HSE06@PBE predicts that a thin (010)-oriented layer of ordered Cs0.5Rb0.5AuSe (ca. 11 Å thick, in the ordered crystal's own setting, outermost Rb sites occupied by Ag) has a calculated band gap of 1.91 eV.
PBEsol gives the (010) surface of Al2PAs (space group Cm) (4.0 Å film) a calculated band gap of 2.04 eV.
r2SCAN predicts that Cl6CsPtRb (space group F-43m) has a calculated band gap of 2.23 eV.
optB88-vdW predicts that Ga2InP3(010) surface (space group Imm2) (thickness t = 11.8 Å) has a calculated band gap of 0.90 eV.
HSEsol predicts that the (101) surface of InTe (space group I4/mcm) (10.8 Å film) (remark: doubtful: the gap is so narrow that the bands may be crossed or inverted) has a calculated band gap of 0.14 eV. Experiment gives bulk InTe (I4/mcm) a band gap of 0.22 eV (polycrystal, optical absorption).
rev-vdW-DF2 predicts that ordered InTe0.5S0.5 (space group Pmn21) (remark: doubtful: the k-points may have missed a band edge, or a crossing of bands) has a calculated band gap of 0.45 eV.
HSE06@PBE predicts that ordered Cd0.5Hg0.5S(11-20) surface (space group P3m1) (thickness t = 4.2 Å) has a calculated band gap of 2.74 eV.
r2SCAN gives Mg3SSeTe(100) surface (space group Imm2) (thickness t = 10.7 Å) a calculated band gap of 2.65 eV.
GFN1-xTB (tight binding) predicts that a two-dimensional crystal of MoS2 has a calculated band gap of 1.24 eV.
LDA gives a two-dimensional crystal of AsB (space group P-6m2) (3L) a calculated band gap of 0.62 eV. Experimentally, bulk AsB (zincblende, F-43m) has a band gap of 1.82 eV.
PBEsol+D3(BJ) gives a thin (10-10)-oriented layer of BiNa3 (film thickness ~9 Å) a calculated band gap of 0.00 eV.
LDA (VWN) gives GeS2Sb2Te2 (space group R3m) a calculated band gap of 0.18 eV.
PBE predicts that the (001) surface of RuFe2 (space group Fmmm) (12.4 Å film) has a calculated band gap of 0.00 eV.
LDA predicts that OPb2S (space group Pmc21) has a calculated band gap of 0.72 eV.
PBE gives PdSSe (space group P212121) a calculated band gap of 0.00 eV. In experiments on PdSSe (PdS2 type), the band gap is 0.65 eV.
HSE06 predicts that Ba2S3 (space group I41md) has a calculated band gap of 2.67 eV.
PBE0@PBE predicts that ordered Ga0.5Al0.5N(11-20) surface (space group P3m1) (thickness t = 6.3 Å) has a calculated band gap of 4.13 eV.
PBEsol predicts that zinc-blende CdS (space group F-43m) has a calculated band gap of 1.01 eV. When it is measured, the band gap is 2.4 eV (zincblende, 300 K, direct).
PW91 gives CLiNO (space group Cm) a calculated band gap of 4.83 eV.
r2SCAN predicts that ordered Si2.5Ge0.5N4 (space group I-4) has a calculated band gap of 4.27 eV.
HSE06@PBE predicts that ordered In0.5Al0.5GaO3 (space group R3) has a calculated band gap of 4.59 eV.
r²SCAN+D3(BJ) predicts that a thin (0001)-oriented layer of GeO2 (film thickness ~10 Å) has a calculated band gap of 3.85 eV.
HSE06 predicts that O3RuTi (space group R3c) has a calculated band gap of 1.30 eV.
PBE predicts that ordered Hg0.5Zn0.5Se(11-20) surface (space group P3m1) (thickness t = 8.3 Å) has a calculated band gap of 1.53 eV.
HSE06@PBE gives a two-dimensional crystal of beta-GaS (space group P63/mmc) (layer count 1) a calculated band gap of 3.33 eV. In the lab, GaS (hexagonal layered, P63/mmc) shows an optical gap of 3.02 eV (few layers, film, 2 layers, UV-visible absorption spectroscopy).
PBE predicts that a two-dimensional crystal of C2O4Pb (space group P-1) (2L) has a calculated band gap of 2.86 eV.
PBEsol gives ordered Sc0.6In0.4N(100) surface (space group C2/m) (thickness t = 14.0 Å) a calculated band gap of 0.26 eV.
PBEsol predicts that the (100) surface of tetragonal YOCl (space group P4/nmm) (7.8 Å film) has a calculated band gap of 4.81 eV.
r2SCAN gives the (11-20) surface of HgMg3S2Se2 (space group P3m1) (10.4 Å film) a calculated band gap of 2.15 eV.
HSE06@PBE predicts that chalcopyrite MgN2Si(110) surface (thickness t = 9.8 Å) has a calculated band gap of 3.86 eV. In experiments on bulk MgN2Si (wurtzite-type superstructure, orthorhombic, Pna21), the band gap is 5.6 eV (powder, X-ray absorption and emission spectroscopy).
PBEsol gives the (100) surface of GeSi5 (space group Imm2) (3.9 Å film, hydrogen-capped) a calculated band gap of 1.99 eV.
rVV10 gives C2TaV(110) surface (space group P4/mmm) (thickness t = 10.9 Å) a calculated band gap of 0.00 eV.